Calculated properties

As measured, ZnSe0.5Te0.5 (alloy, F-43m) has a band gap of 2.12 eV. HISS gives rhombohedral Zn2SeTe in R3m, rhombohedral a calculated minimum direct energy gap of 1.873 eV.

HISS+SOC predicts that rhombohedral Sb2Te3 in R-3m, rhombohedral ([1-100]–[11-20] shear strain: +2.4%) (remark: doubtful: the gap is so narrow that the bands may be crossed or inverted) has a calculated minimum direct energy gap of 0.018 eV.

QSGW gives orthorhombic ScSbO4 in Cmmm, orthorhombic a calculated minimum direct energy gap of 4.829 eV.

optB88-vdW predicts that In2GaAlP4 in P3m1 (at 6 GPa) has a calculated minimum direct energy gap of 0.793 eV.

When Al2GaN3 (alloy, P63mc) is measured, the band gap is 4.87 eV (film, optical transmittance and reflectance). GW (G₀W₀@r²SCAN) gives orthorhombic Al2GaN3 in Cmc21, orthorhombic (fixed InAl2N3 cell) a calculated minimum direct energy gap of 4.276 eV.

HSE gives rhombohedral ZnNa4As2 in R-3m, rhombohedral a calculated minimum direct energy gap of 1.367 eV.

HSE predicts that hexagonal CaSiTeO6 in P-6c2, hexagonal has a calculated minimum direct energy gap of 5.645 eV.

As measured, SnZnAs2 (I-42d) at ambient pressure has a band gap of 0.7 eV. HSE predicts that chalcopyrite SnZnAs2 (under 2 GPa pressure) has a calculated minimum direct energy gap of 0.830 eV.